Calculations on MgAs2O6 (space group P-31m) (uniaxial [11-20] strain of -2.4%) with TPSS yield a volume of 10.2 A^3/atom.

With r2SCAN+SOC, we obtain for Ag2CdSiS2Se2 (space group Fmm2) (remark: doubtful: it includes the strain energy of another functional's geometry) a formation enthalpy of -0.50 eV/atom.

Calculations on Sc2Zn (space group Cmcm) with r2SCAN yield an average DOS within approximately ±0.2 eV of the Fermi level of 0.967 states/eV per atom.

With GAM, we obtain for BaScPdCd (space group R3m) (remark: doubtful: it relaxed to a cell whose proportions differ from the given one's by over 8%) a formation enthalpy of -0.06 eV/atom.

Calculations on CaPbWO6 (space group P312) with HLE17 (remark: doubtful) yield a hole effective mass (harmonic mean over directions) of 4.432 m_e.

Calculations on ordered In0.25Ga0.25Al0.5Sb0.75As0.25 (space group Cm) with HSE12s yield a calculated band gap E_g of 1.09 eV.

With rev-vdW-DF2, we obtain for ordered Mg0.25Cd0.75S0.25Se0.75 (space group R3m) (+2% biaxial strain parallel to (0001), zero out-of-plane strain) a calculated minimum direct energy gap of 0.716 eV.

Calculations on VPt4 (space group I4/m) with PBEsol (remark: without LO-TO splitting) yield a highest Γ-point phonon frequency of 191 cm^-1.

Calculations on ordered LiMg0.5Cd0.5As (space group P-4m2) with PET-MAD-S 1.6+D3(BJ) (machine-learned potential) yield an isotropic shear modulus μ (Hill approximation) of 39.04 GPa, a VRH Young's modulus of 94.34 GPa, a C11 of 107.9 GPa, a C12 of 23.43 GPa, a C13 of 30.30 GPa and a C33 of 101.3 GPa.

With EAM (force field), we obtain for TiNi2 (space group Fd-3m) a volume of 12.9 A^3/atom.

Calculations on AgBS2 (space group I-42d) with HSE06 yield a calculated band gap E_g of 3.03 eV.

With HSE06+BSE, we obtain for KLaS2 (space group P63/mmc) (remark: doubtful) a binding energy E_b of the lowest-energy direct exciton of 0.584 eV and an index of refraction at 589 nm (excitons included) of 2.390.

Calculations on BeCdGeS3O (space group P1) (+1% biaxial strain in the (010) plane) with HSE06 yield a calculated minimum direct energy gap of 3.094 eV.

Calculations on Mg3Zn3S2Se4 (space group Cm) with PBEsol yield an effective mass of electrons of 0.16 m_e.

Calculations on Cu2SnS2Se (space group Imm2) with rev-vdW-DF2 (remark: doubtful: it includes the strain energy of another functional's geometry) yield a formation enthalpy of -0.38 eV/atom.

With r2SCAN, we obtain for L11 PdAg (space group R-3m) a bulk resistivity at room temperature of 2.9 μΩ·cm.

Calculations on MgMnNi4Au2N2 (space group I4/mmm) ((100) plane strained biaxially by -2%) with HSE03 (remark: not the ground state) yield an average DOS within approximately ±0.2 eV of the Fermi level of 0.159 states/eV per atom, a spin polarization ratio near the Fermi energy of -19.07 % and a maximum spin magnetic moment on a single atom of 3.428 Bohr magnetons.

Calculations on MgAg6Al (space group P-6m2) with MS0 yield an average DOS within approximately ±0.2 eV of the Fermi level of 0.318 states/eV per atom.

With PET-OMat-S (machine-learned potential), we obtain for Ba2SrCaCu (space group P4/mmm) (remark: without LO-TO splitting) a highest Γ-point phonon frequency of 178 cm^-1.

Calculations on ordered CsCaAs0.5Sb0.5 (space group P4mm) with r2SCAN+SOC yield a volume of 40.3 A^3/atom.

Calculations on CoAuP (space group P4/nmm) with PBEsol yield an average DOS within approximately ±0.2 eV of the Fermi level of 0.987 states/eV per atom.

Calculations on ScZrCu6 (space group P4/mmm) with PET-OMat-S (machine-learned potential) yield an isotropic shear modulus μ (Hill approximation) of 35.73 GPa, a VRH Young's modulus of 98.55 GPa, a C11 of 183.5 GPa, a C12 of 94.89 GPa, a C13 of 126.3 GPa and a C33 of 160.1 GPa.

With PBEsol, we obtain for InAl5As3Sb3 (space group P3m1) (-1.5% biaxial strain parallel to (11-20), zero out-of-plane strain) a calculated band gap E_g of 0.38 eV.

With PBEsol, we obtain for Mn2As5P3 (space group P1) a volume of 16.3 A^3/atom.

With PBEsol, we obtain for Mn2Co3RuSn2 (space group Fmmm) a formation enthalpy of 0.00 eV/atom.

With optB88-vdW, we obtain for Ti2W5 (space group R-3m) a calculated band gap E_g of 0.00 eV.

Calculations on barium tellurite (space group P2_1/m) with DD-r2SCANH yield a calculated band gap E_g of 4.91 eV. Experiment gives BaTeO3 (P21/m) an optical gap of 3.8 eV (from a Tauc plot for direct transitions, at an unstated temperature, by diffuse reflectance, on a powder).

Calculations on manganese aluminum (space group Pm-3m) ((110) plane strained biaxially by -0.8%) with LDA (remark: without LO-TO splitting) yield a highest Γ-point phonon frequency of 370 cm^-1.

Calculations on PtLi2In (space group P4/mmm) (using the PtAu2In cell parameters) with HISS yield a calculated band gap E_g of 0.00 eV.

With HSE06, we obtain for PtAu2Zn3 (space group P4/mmm) a frequency of the lowest Γ-point optical mode (negative values denote imaginary frequencies) of 45.27 cm^-1.

Calculations on HfAlSe (space group P4/nmm) with HISS yield a calculated band gap E_g of 0.00 eV.

Calculations on ordered Mg0.5Cd0.25Zn0.25Te (space group Pmm2) (+1.12% [010]/[100] shear strain) with MN12-SX yield a calculated minimum direct energy gap of 2.349 eV.